Calculated properties

- LiCl (lithium chloride) (P6_3/mmc, no. 194): PBE volume 18.0 Å³/atom; vs experiment: LiCl (Fm-3m): volume = 17.00 Å³/atom (diffraction)
- CoPdCuIn (F-43m, no. 216): LDA volume 13.5 Å³/atom
- D03 triiron aluminide: MACE-MPA-0 (machine-learned potential) volume 12.1 Å³/atom
- MgHfSi2O7 (C2), +2.4% biaxial strain in the (010) plane: PBE volume 12.1 Å³/atom